First-principles data

Formula, Symmetry, experiment, Method, Cell volume per atom [Å^3/atom]
wurtzite InN, No. 186, volume 15.39 Å³/atom (diffraction), PET-OMat-S+D3(BJ) (machine-learned potential), 15.7